Computed values

At the DFT (r2SCAN) level, Zr$_{5}$Ru$_{19}$P$_{12}$ in #189 shows a modulus of elasticity in shear of 93.4 GPa, a Young's modulus of 249 GPa, a transverse contraction ratio of 0.33, a volumetric mass density of 8.90 g/cm3, an incompressibility K of 250 GPa and a universal anisotropy factor A$_{U}$ of 0.53.
At the DFT (r2SCAN) level, Nd$_{3}$Ru$_{4}$Ge$_{13}$ in #223 shows a modulus of elasticity in shear of 58.9 GPa, a Young's modulus of 151 GPa, a transverse contraction ratio of 0.28, a volumetric mass density of 7.87 g/cm3, an incompressibility K of 117 GPa and a universal anisotropy factor A$_{U}$ of 0.00.
According to DFT (r2SCAN), ZrPtCu4 in F-43m has a modulus of elasticity in shear of 75.5 GPa, a Young's modulus of 199 GPa, a transverse contraction ratio of 0.32, a volumetric mass density of 11.2 g/cm3, an incompressibility K of 184 GPa and a universal anisotropy factor A$_{U}$ of 0.02.
At the DFT (r2SCAN) level, KBO2 in R-3c shows a modulus of elasticity in shear of 15.5 GPa, a Young's modulus of 40.8 GPa, a transverse contraction ratio of 0.32, a volumetric mass density of 2.40 g/cm3, an incompressibility K of 33.3 GPa and a universal anisotropy factor A$_{U}$ of 1.2. When KBO2 (R-3c) is measured, the density is 2.3 g/cm³ (298 K).
According to DFT (r2SCAN), SrRhSn$_{4}$ in #63 has a modulus of elasticity in shear of 20.6 GPa, a Young's modulus of 55.9 GPa, a transverse contraction ratio of 0.36, a volumetric mass density of 7.37 g/cm3, an incompressibility K of 64.6 GPa and a universal anisotropy factor A$_{U}$ of 1.1.
At the DFT (r2SCAN) level, PrCo2Ge2 in I4/mmm shows a modulus of elasticity in shear of 70.6 GPa, a Young's modulus of 175 GPa, a transverse contraction ratio of 0.24, a volumetric mass density of 7.94 g/cm3, an incompressibility K of 111 GPa and a universal anisotropy factor A$_{U}$ of 0.26.
At the DFT (r2SCAN) level, BaSc$_{4}$Zn$_{5}$ in #123 shows a modulus of elasticity in shear of 38.0 GPa, a Young's modulus of 95.1 GPa, a transverse contraction ratio of 0.25, a volumetric mass density of 5.19 g/cm3, an incompressibility K of 63.8 GPa and a universal anisotropy factor A$_{U}$ of 0.90.
At the DFT (r2SCAN) level, Ca$_{2}$PtAg in #11 shows a modulus of elasticity in shear of 23.4 GPa, a Young's modulus of 61.1 GPa, a transverse contraction ratio of 0.31, a volumetric mass density of 6.52 g/cm3, an incompressibility K of 51.8 GPa and a universal anisotropy factor A$_{U}$ of 0.67.
According to DFT (r2SCAN), CaTaN$_{2}$ in #166 has a modulus of elasticity in shear of 158 GPa, a Young's modulus of 381 GPa, a transverse contraction ratio of 0.20, a volumetric mass density of 8.61 g/cm3, an incompressibility K of 215 GPa and a universal anisotropy factor A$_{U}$ of 0.10.
According to DFT (r2SCAN), LiMgPdSb in #216 has a modulus of elasticity in shear of 23.5 GPa, a Young's modulus of 64.2 GPa, a transverse contraction ratio of 0.37, a volumetric mass density of 6.27 g/cm3, an incompressibility K of 79.4 GPa and a universal anisotropy factor A$_{U}$ of 15.
According to r2SCAN+rVV10, ordered CdTe$_{0.75}$Se$_{0.25}$ in #160 has a modulus of elasticity in shear of 13.7 GPa, a Young's modulus of 37.3 GPa, a transverse contraction ratio of 0.36, a volumetric mass density of 5.74 g/cm3, an incompressibility K of 44.8 GPa and a universal anisotropy factor A$_{U}$ of 1.1.
According to r2SCAN+U, Co$_{4}$Nb$_{2}$O$_{9}$ in #165 has a modulus of elasticity in shear of 54.5 GPa, a Young's modulus of 148 GPa, a transverse contraction ratio of 0.36, a volumetric mass density of 5.73 g/cm3, an incompressibility K of 174 GPa and a universal anisotropy factor A$_{U}$ of 0.64. In experiments on Co4Nb2O9 (P-3c1), the bulk modulus is 158.2 GPa (equation-of-state fit to high-pressure cell volumes).
At the DFT (r2SCAN) level, VNi2Pt in I-4m2 shows a modulus of elasticity in shear of 108 GPa, a Young's modulus of 280 GPa, a transverse contraction ratio of 0.30, a volumetric mass density of 12.4 g/cm3, an incompressibility K of 239 GPa and a universal anisotropy factor A$_{U}$ of 0.88.
According to r2SCAN+rVV10, SnGe$_{2}$As$_{3}$ in #12 has a modulus of elasticity in shear of 22.0 GPa, a Young's modulus of 53.9 GPa, a transverse contraction ratio of 0.23, a volumetric mass density of 5.38 g/cm3, an incompressibility K of 23.3 GPa and a universal anisotropy factor A$_{U}$ of 4.3.
At the DFT (r2SCAN) level, Cu$_{2}$AlF$_{6}$ in #58 shows a modulus of elasticity in shear of 19.1 GPa, a Young's modulus of 51.0 GPa, a transverse contraction ratio of 0.33, a volumetric mass density of 4.05 g/cm3, an incompressibility K of 42.8 GPa and a universal anisotropy factor A$_{U}$ of 1.6.
According to DFT (r2SCAN), Ag$_{2}$AuGaF$_{6}$ in #12 has a modulus of elasticity in shear of 17.6 GPa, a Young's modulus of 47.8 GPa, a transverse contraction ratio of 0.36, a volumetric mass density of 7.08 g/cm3, an incompressibility K of 50.7 GPa and a universal anisotropy factor A$_{U}$ of 3.0.
At the DFT (r2SCAN) level, La$_{3}$RhIrPtSn$_{3}$ in #174 shows a modulus of elasticity in shear of 44.9 GPa, a Young's modulus of 118 GPa, a transverse contraction ratio of 0.31, a volumetric mass density of 9.98 g/cm3, an incompressibility K of 104 GPa and a universal anisotropy factor A$_{U}$ of 0.07.
According to DFT (r2SCAN), VCrPd6 in P4/mmm has a modulus of elasticity in shear of 65.9 GPa, a Young's modulus of 176 GPa, a transverse contraction ratio of 0.33, a volumetric mass density of 10.5 g/cm3, an incompressibility K of 174 GPa and a universal anisotropy factor A$_{U}$ of 1.6.
According to DFT (r2SCAN), Ta4CS5 in C2/m has a modulus of elasticity in shear of 66.2 GPa, a Young's modulus of 161 GPa, a transverse contraction ratio of 0.22, a volumetric mass density of 8.63 g/cm3, an incompressibility K of 91.9 GPa and a universal anisotropy factor A$_{U}$ of 0.45.
According to DFT (r2SCAN), Ba$_{3}$Zn$_{2}$Ga$_{4}$ in #12 has a modulus of elasticity in shear of 21.5 GPa, a Young's modulus of 54.2 GPa, a transverse contraction ratio of 0.26, a volumetric mass density of 5.51 g/cm3, an incompressibility K of 38.0 GPa and a universal anisotropy factor A$_{U}$ of 0.71.
According to DFT (r2SCAN), Ba$_{3}$CrS$_{5}$ in #193 has a modulus of elasticity in shear of 25.2 GPa, a Young's modulus of 63.9 GPa, a transverse contraction ratio of 0.27, a volumetric mass density of 4.62 g/cm3, an incompressibility K of 45.8 GPa and a universal anisotropy factor A$_{U}$ of 0.09.
According to DFT (r2SCAN), TiP-type HfP in P63/mmc has a modulus of elasticity in shear of 90.4 GPa, a Young's modulus of 227 GPa, a transverse contraction ratio of 0.25, a volumetric mass density of 9.68 g/cm3, an incompressibility K of 152 GPa and a universal anisotropy factor A$_{U}$ of 0.68. In the lab, it shows a density of 9.78 g/cm³ (X-ray).
At the DFT (r2SCAN) level, Ag$_{2}$Ga$_{2}$Sn in #12 shows a modulus of elasticity in shear of 15.9 GPa, a Young's modulus of 44.2 GPa, a transverse contraction ratio of 0.39, a volumetric mass density of 8.07 g/cm3, an incompressibility K of 62.1 GPa and a universal anisotropy factor A$_{U}$ of 1.1.
At the DFT (r2SCAN) level, GdRuC$_{2}$ in #63 shows a modulus of elasticity in shear of 96.2 GPa, a Young's modulus of 244 GPa, a transverse contraction ratio of 0.27, a volumetric mass density of 8.89 g/cm3, an incompressibility K of 171 GPa and a universal anisotropy factor A$_{U}$ of 1.0.